DFT results

Calculations on the point defect V_{Ge}^{0} in a sheet of GeS (32-atom host supercell) with HSE03 yield a calculated widest gap near the Fermi level of 1.709 eV and a calculated gap between filled and empty levels of 0.586 eV.
With PBEsol0, we obtain for the point defect V_{Te}^{0} (3-fold site) in Sb2STe2 (R3m) (35-atom host supercell) a calculated widest gap near the Fermi level of 0.728 eV and a calculated gap between filled and empty levels of 0.728 eV.
With DFT (r2SCAN), we obtain for the point defect Bi_{Ge} in ZrGeO4 (P4/nbm) (1 in every 4 substituted) a calculated widest gap near the Fermi level of 2.292 eV and a calculated gap between filled and empty levels of 0.232 eV.
Calculations on the point defect Si_{Ge}^{0} (site 2 of 2) in GeSi2N4 (Pm) (28-atom host supercell) with GFN1-xTB (tight binding) yield a calculated widest gap near the Fermi level of 3.765 eV and a calculated gap between filled and empty levels of 3.765 eV.
Calculations on ordered Mg0.5Zn0.5O (Cm) with HSE06@PBE yield a calculated widest gap near the Fermi level of 3.484 eV and a calculated gap between filled and empty levels of 3.484 eV. In experiments on Mg0.5Zn0.5O (alloy), the band gap is 4.5 eV (film, metastable solid solution).
Calculations on the point defect W_{Mo}^{0} in a sheet of Mo2WS6 (36-atom host supercell) with hybrid DFT (HSE06) yield a calculated widest gap near the Fermi level of 2.344 eV and a calculated gap between filled and empty levels of 2.344 eV.
With DFT (PBE), we obtain for the point defect Zr_{Y} (site 2 of 2) in ordered YSc2.5In0.5N4 (Cmmm) (with 16.7% zirconium) a calculated widest gap near the Fermi level of 0.493 eV and a calculated gap between filled and empty levels of 0.000 eV.
Calculations on demicheleite-(I) (BiSI) (Pnma) with hybrid DFT (HSE06) yield a calculated widest gap near the Fermi level of 2.415 eV and a calculated gap between filled and empty levels of 2.415 eV. In experiments on it, the band gap is 1.63 eV (band-edge photoluminescence peak at room temperature).
With DFT (PBEsol), we obtain for the point defect V_{Se}^{0} (next to 1 Bi and 5 Sb) in a sheet of BiSb3Se3Te3 (20-atom host supercell) a calculated widest gap near the Fermi level of 0.421 eV and a calculated gap between filled and empty levels of 0.253 eV.
Calculations on the point defect Mg_{In} (site 3 of 3) in ordered InP0.8Sb0.2 (I-4m2) (with 10% magnesium) with B3LYP yield a calculated widest gap near the Fermi level of 0.792 eV and a calculated gap between filled and empty levels of 0.000 eV.
With hybrid DFT (HSE06), we obtain for quartz (SiO2) (P3121) a calculated widest gap near the Fermi level of 7.534 eV and a calculated gap between filled and empty levels of 7.534 eV. In the lab, it shows a band gap of 9.0 eV (quartz, approximate).
With HSEsol, we obtain for the point defect Ga_{Al}^{0} (site 2 of 4) in ordered Ga0.2Al0.8Sb (R3m) (40-atom host supercell) a calculated widest gap near the Fermi level of 1.268 eV and a calculated gap between filled and empty levels of 1.268 eV. In the lab, Ga0.2Al0.8Sb (alloy, F-43m) shows a band gap of 1.49 eV (300 K, cast ingot, p-type 8.6e17 to 2.8e18 cm-3, optical).
With DFT-LDA, we obtain for the point defect S_{Se} (site 2 of 3) in ordered GaTe0.25Se0.75 (P3m1) (1 in every 12 substituted) a calculated widest gap near the Fermi level of 0.329 eV and a calculated gap between filled and empty levels of 0.329 eV.
With DFT (r2SCAN), we obtain for the point defect Nb_{Ta} (site 1 of 2) in Ta2AgLiO6 (R3) (1 in every 8 substituted) a calculated widest gap near the Fermi level of 2.571 eV and a calculated gap between filled and empty levels of 2.571 eV.
With hybrid DFT (HSE06), we obtain for BaSrTi2O6 (Amm2) a calculated widest gap near the Fermi level of 3.243 eV and a calculated gap between filled and empty levels of 3.243 eV. Measurements on BaSrTi2O6 (alloy, Pm-3m) find a band gap of 3.46 eV (film, optical absorption edge).
Calculations on Sc2InAlN4 (R-3m) with DFT (PBEsol) yield a calculated widest gap near the Fermi level of 1.294 eV and a calculated gap between filled and empty levels of 1.294 eV.
With HSE06@PBE, we obtain for CdIn2Se4 (P-42m) a calculated widest gap near the Fermi level of 1.652 eV and a calculated gap between filled and empty levels of 1.652 eV. Experimentally, it has a band gap of 1.55 eV (α, indirect, photoconductivity).
Calculations on Ga substituting for Sn in α-SnS (Pnma) (6.25% Ga) with rev-vdW-DF2 yield a calculated widest gap near the Fermi level of 0.470 eV and a calculated gap between filled and empty levels of 0.000 eV. When undoped SnS (orthorhombic, Pnma) is measured, the band gap is 1.11 eV (single crystal, 77 K, indirect, optical absorption).
With PBE0@PBE, we obtain for a neutral O vacancy (next to 2 Ge and 1 Si) in GeSiO4 (Cmmm) (under -1.5% of biaxial strain in the (001) plane ({001} on the underlying tetragonal axes), 24-atom cell) a calculated widest gap near the Fermi level of 3.955 eV and a calculated gap between filled and empty levels of 3.955 eV.
With DFT (PBE), we obtain for a neutral O vacancy (site 3 of 4) in Li4SiO4 (P-1) (54-atom cell) a calculated widest gap near the Fermi level of 3.132 eV and a calculated gap between filled and empty levels of 3.132 eV.
With DFT (PBE), we obtain for the point defect V_{O}^{0} (site 4 of 4) in GeHf3O8 (C2) (24-atom host supercell) a calculated widest gap near the Fermi level of 3.724 eV and a calculated gap between filled and empty levels of 3.724 eV.
With HSE06@PBE, we obtain for ordered GeS0.5Se1.5 (C2) a calculated widest gap near the Fermi level of 2.674 eV and a calculated gap between filled and empty levels of 2.674 eV.
With HSEsol, we obtain for the point defect V_{O}^{0} (4-fold site) in NbYO4 (P2/c) (24-atom host supercell) a calculated widest gap near the Fermi level of 2.769 eV and a calculated gap between filled and empty levels of 1.816 eV. Experiment gives undoped NbYO4 (C2/c) an optical gap of 4.4 eV (luminescence excitation spectrum).
With hybrid DFT (HSE06), we obtain for the point defect Sn_{Ti} in ordered Hf0.5Ti0.5S2 (P-3m1) (1 in every 4 substituted) (remark: doubtful) a calculated widest gap near the Fermi level of 0.357 eV.